First-principles data

Within DFT-LDA, LiICl2 (space group R-3m) (remark: without LO-TO splitting) is found to have a highest phonon wavenumber at q = 0 (without LO–TO splitting) of 445 cm-1.
Within rigid-ion Morse (force field), Sr2TiGeO6 (space group Fm-3m) (remark: without LO-TO splitting) is found to have a highest phonon wavenumber at q = 0 (without LO–TO splitting) of 879 cm-1.
Experiment gives ZnS (F-43m) a highest zone-centre phonon of 277.5 cm⁻¹ (16 K, Raman scattering). rocksalt ZnS was studied in SCAN (remark: doubtful; without LO-TO splitting), where its highest phonon wavenumber at q = 0 (without LO–TO splitting) equals 143 cm-1.
When SiO2 (P42/mnm) is measured, the highest zone-centre phonon is 966.2 cm⁻¹ (Raman). Within DFT-LDA, SiO2 (space group I-42d) (remark: without LO-TO splitting) is found to have a highest phonon wavenumber at q = 0 (without LO–TO splitting) of 1121 cm-1.
Within SevenNet-0 (machine-learned potential), Cd2Hg2SeTe3 (space group Pmm2) (remark: without LO-TO splitting) is found to have a highest phonon wavenumber at q = 0 (without LO–TO splitting) of 149 cm-1.
Within GGA-PBEsol, ordered Ge0.25Si0.75O2 (space group Immm) (under 6 GPa) (remark: without LO-TO splitting) is found to have a highest phonon wavenumber at q = 0 (without LO–TO splitting) of 931 cm-1.
Within GGA-PBE, NaCl-type LaSe (remark: without LO-TO splitting) is found to have a highest phonon wavenumber at q = 0 (without LO–TO splitting) of 177 cm-1.
AgAuCl2 (space group R-3m) was studied in GGA-PBEsol (remark: without LO-TO splitting), where its highest phonon wavenumber at q = 0 (without LO–TO splitting) equals 192 cm-1.
Within DFT-LDA, a sheet of SnS2 (+1.5% biaxial strain in its plane) (remark: without LO-TO splitting) is found to have a highest phonon wavenumber at q = 0 (without LO–TO splitting) of 350 cm-1.
As measured, unstrained CdTe (F-43m) has a highest zone-centre phonon of 141 cm⁻¹ (Raman scattering). sphalerite-type CdTe (ε_[111] = -4.5%, uniaxial) was studied in WC (remark: without LO-TO splitting), where its highest phonon wavenumber at q = 0 (without LO–TO splitting) equals 147 cm-1.
Measurements on unstrained ZnO (P63mc) find a highest zone-centre phonon of 551.7 cm⁻¹ (single crystal, 10 K, inelastic neutron scattering). Within PET-OMat-S+D3(BJ) (machine-learned potential), zincite (ZnO) (ε_[11-20] = +1.5%, uniaxial) (remark: without LO-TO splitting) is found to have a highest phonon wavenumber at q = 0 (without LO–TO splitting) of 526 cm-1.
When unstrained C (graphite, P63/mmc) is measured, the highest zone-centre phonon is 1588 cm⁻¹ (E1u infrared-active mode, infrared spectroscopy). Within optB88-vdW, graphite (C) (space group P63/mmc) (ε_biax = -1% in the (0001) plane) (remark: without LO-TO splitting) is found to have a highest phonon wavenumber at q = 0 (without LO–TO splitting) of 1637 cm-1.
Within MACE-MPA-0 (machine-learned potential), CrTaNb4N6 (space group P3m1) (remark: without LO-TO splitting) is found to have a highest phonon wavenumber at q = 0 (without LO–TO splitting) of 567 cm-1.
Within PET-OMat-S (machine-learned potential), La2BiScO6 (space group P4/mmm) (remark: without LO-TO splitting) is found to have a highest phonon wavenumber at q = 0 (without LO–TO splitting) of 651 cm-1.
Experiment gives unstrained ZnF2 (rutile, P42/mnm) a highest zone-centre phonon of 522 cm⁻¹ (B2g Raman). Within r²SCAN, rutile ZnF2 (space group P42/mnm) (+2.25% shear strain between [001] and [100]) (remark: without LO-TO splitting) is found to have a highest phonon wavenumber at q = 0 (without LO–TO splitting) of 522 cm-1.
In experiments on ZnCO3 (R-3c) at ambient pressure, the highest zone-centre phonon is 1408 cm⁻¹ (powder, Raman). Within GGA-PBEsol, smithsonite (ZnCO3) (space group R-3c) (at 10 GPa) (remark: without LO-TO splitting) is found to have a highest phonon wavenumber at q = 0 (without LO–TO splitting) of 1450 cm-1.
hexagonal α-Al2S3 ((0001) in-plane biaxial strain of +2%, no out-of-plane cell relaxation) was studied in GGA-PBE (remark: without LO-TO splitting), where its highest phonon wavenumber at q = 0 (without LO–TO splitting) equals 477 cm-1.
TaMoW2 (space group Pmmm) was studied in PET-MAD-S 1.6 (machine-learned potential) (remark: without LO-TO splitting), where its highest phonon wavenumber at q = 0 (without LO–TO splitting) equals 223 cm-1.
ordered TiS1.5Te0.5 (space group R-3m) was studied in SevenNet-l3i5 (machine-learned potential) (remark: without LO-TO splitting), where its highest phonon wavenumber at q = 0 (without LO–TO splitting) equals 334 cm-1.
Within r²SCAN, CaI2 (space group Pnnm) (+1.6% [010] uniaxial strain, lateral dimensions fixed) (remark: without LO-TO splitting) is found to have a highest phonon wavenumber at q = 0 (without LO–TO splitting) of 188 cm-1.
Within PET-MAD-S 1.6 (machine-learned potential), MgAl3B8 (space group Pmmm) (ε_biax = +1.2% in the (001) plane) (remark: without LO-TO splitting) is found to have a highest phonon wavenumber at q = 0 (without LO–TO splitting) of 883 cm-1.
ordered Ge0.5Si0.5O2 (space group Cmmm) (under +3.38% shear between [001] and [100]) was studied in r²SCAN (remark: without LO-TO splitting), where its highest phonon wavenumber at q = 0 (without LO–TO splitting) equals 908 cm-1.
Y2ScInN4 (space group P2/m) (ε_biax = -1% in the (010) plane) was studied in GGA-PBEsol (remark: without LO-TO splitting), where its highest phonon wavenumber at q = 0 (without LO–TO splitting) equals 582 cm-1.
Within PET-OMat-S (machine-learned potential), Pb3S2Se (space group I4/mmm) (ε_biax = -0.5% in the (001) plane) (remark: without LO-TO splitting) is found to have a highest phonon wavenumber at q = 0 (without LO–TO splitting) of 173 cm-1.
Experimentally, unstrained ZnSe (zincblende, F-43m) has a highest zone-centre phonon of 207 cm⁻¹ (Raman scattering). Within GGA-PBEsol, zinc-blende ZnSe (space group F-43m) (+1% biaxial strain in the (001) plane) (remark: without LO-TO splitting) is found to have a highest phonon wavenumber at q = 0 (without LO–TO splitting) of 207 cm-1.
Within SevenNet-l3i5 (machine-learned potential), Sr2CdReO6 (space group Fm-3m) (remark: without LO-TO splitting) is found to have a highest phonon wavenumber at q = 0 (without LO–TO splitting) of 807 cm-1.
Within GGA-PBEsol, In2NAs (space group P-4m2) (remark: without LO-TO splitting) is found to have a highest phonon wavenumber at q = 0 (without LO–TO splitting) of 403 cm-1.
Within MACE-MPA-0 (machine-learned potential), KScHf2O6 (space group Amm2) (remark: without LO-TO splitting) is found to have a highest phonon wavenumber at q = 0 (without LO–TO splitting) of 782 cm-1.
K4PI (space group R-3m) was studied in GGA-PBEsol (remark: without LO-TO splitting), where its highest phonon wavenumber at q = 0 (without LO–TO splitting) equals 216 cm-1.
CuBiO3 (space group R-3c) was studied in GGA-PBE (remark: without LO-TO splitting), where its highest phonon wavenumber at q = 0 (without LO–TO splitting) equals 480 cm-1.
Within GGA-PBEsol, Sc2Pd3Al3 (space group P-4m2) (remark: without LO-TO splitting) is found to have a highest phonon wavenumber at q = 0 (without LO–TO splitting) of 356 cm-1.
NbMo (space group Pm-3m) was studied in GGA-PBEsol (remark: without LO-TO splitting), where its highest phonon wavenumber at q = 0 (without LO–TO splitting) equals 259 cm-1.